Simulation summary

Within TPSS, YVNO [P4/mmm] is found to have a net magnetic moment μ of 0.0 Bohr magnetons per atom.
Measurements on Ca4Bi2O (I4/mmm) find a = 4.719 Å. Within DFT-HSE06, Ca4Bi2O [I4/mmm] is found to have a lattice constant a of 4.744 angstrom, a cell length c of 16.55 angstrom, a mass per unit volume of 5.297 g cm⁻³, a mean distance to the closest neighbouring atom of 2.717 angstrom, a minimum first-shell distance around Ca of 2.372 angstrom and a distance from calcium to the furthest atom in its first coordination sphere of 2.705 angstrom.
Within DFT-PBEsol, Mg2Sc3AlO8 [R-3m] is found to have a CBM effective mass of 1.00 m₀.
Within DFT-PBEsol, Ru₅CoNi [R3m] is found to have an electronic density of states near the Fermi level (within about 0.2 eV) of 1.218 states/eV per atom, a spin polarisation of the electronic states near the Fermi level of -18.43 % and a maximum site-projected spin moment of 1.589 μ_B.
In2Al4AsPSb4 [Cm] was studied in DFT-HSE06, where its theoretical bandgap equals 0.3 eV.
BaAgAsS₄ [I4̄] was studied in SevenNet-0 (machine-learned potential), where its formation enthalpy equals -0.7 eV atom⁻¹.
Pt₂CuAl [P2/m] (-1% uniaxial strain along [001]) was studied in EAM (force field) (remark: doubtful: it relaxed to a cell whose proportions differ from the given one's by over 8%), where its ΔE vs. the undeformed cell equals 0.795 meV atom⁻¹ and its σ (uniaxial, tension positive) equals -1.777 GPa.
CsB₃S₅ [P1] (+1.5% uniaxial strain along [100]) was studied in DFT-HSE06, where its lattice constant a equals 5.572 angstrom, its length of lattice vector b equals 6.076 angstrom, its cell length c equals 7.083 angstrom, its mass per unit volume equals 2.474 g cm⁻³, its mean distance to the closest neighbouring atom equals 2.011 angstrom and its minimum first-shell distance around Cs equals 3.562 angstrom.
Hg5SSeTe3 [R3m] was studied in DFT-r2SCAN, where its lattice constant a equals 4.512 angstrom, its cell length c equals 55.22 angstrom, its mass per unit volume equals 7.658 g cm⁻³ and its mean distance to the closest neighbouring atom equals 2.714 angstrom.
Within PET-MAD-S 1.6 (machine-learned potential), Rb₄BeAsP [R3m] is found to have a volume of 37 Å^3/atom.
Within PET-OMat-S (machine-learned potential), La2Al [Pnma] is found to have a lowest q = 0 optical phonon frequency ν_opt (minus sign if imaginary) of 35.33 cm^-1.
Within HSE06+D3, C3S8 [P-1] is found to have a CBM effective mass of 1.90 m₀.
Within PET-OMAD-S (machine-learned potential), Nb₂Mo₂CN₃ [P3m1] (at 3 GPa) is found to have a volume of 10 Å^3/atom.
Within DFT-r2SCAN, K₂Li₂HfS₄ [C2/m] (remark: doubtful) is found to have a directional harmonic mean hole mass ⟨1/mh*⟩⁻¹ of 0.769 m₀.
LiHfPtGa [F4̄3m] was studied in DFT-r2SCAN, where its formation enthalpy equals -0.9 eV atom⁻¹.
Experiment gives SnO2 (P42/mnm) a volume of 11.92 Å³/atom (diffraction). SnO₂ (stannic oxide) [P2₁] was studied in SevenNet-0 (machine-learned potential), where its volume equals 22 Å^3/atom.